Simulation summary

compound; space group; case; functional; remark; highest optical phonon frequency at Γ [cm^-1]; expt.
monoclinic ordered Cs₁.₅K₀.₅LiP; Pm; +2.25% shear deformation between [001] and [010]; DFT (PBEsol); without LO-TO splitting; 507; -
hexagonal YKO₂; P6₃/mmc; -; DFT (LDA); without LO-TO splitting; 520; -
hexagonal PdKCsGe₂; P6̄m2; -; rev-vdW-DF2; without LO-TO splitting; 358; -
tetragonal AlAuS₂; P4₂/m; -; rev-vdW-DF2; without LO-TO splitting; 487; -
Pt5IrGe2Si; Amm2; -; SevenNet-0 (machine-learned potential); "doubtful: it relaxed to a cell whose proportions differ from the given one's by over 8%; without LO-TO splitting"; 333; -
tetragonal NiRh₂Ta; P4/mmm; -; hybrid DFT (HSE06); without LO-TO splitting; 244; -
hexagonal Al₃Ti₄; P6/mmm; +4.5% shear deformation between [11̄00] and [0001]; DFT (PBEsol); without LO-TO splitting; 499; -
tetragonal ZnIr₂Y₃; P4/mmm; -; DFT (PBEsol); without LO-TO splitting; 207; -
B2 PdAl; Pm-3m; +2.25% shear strain between [110] and [001]; DFT (PBEsol); without LO-TO splitting; 253; -
orthorhombic PtNb; Pmma; -1.6% uniaxial deformation along [001]; SevenNet-0 (machine-learned potential); without LO-TO splitting; 192; -
tetragonal AuV; P4/nmm; -; DFT (LDA); "doubtful; without LO-TO splitting"; 232; -
rock-salt scandium nitride; -; biaxial ε∥ = -3%, (110) plane; optB88-vdW; without LO-TO splitting; 379; ScN (Fm-3m): highest zone-centre phonon 340.7 cm⁻¹ (film, spectroscopic ellipsometry)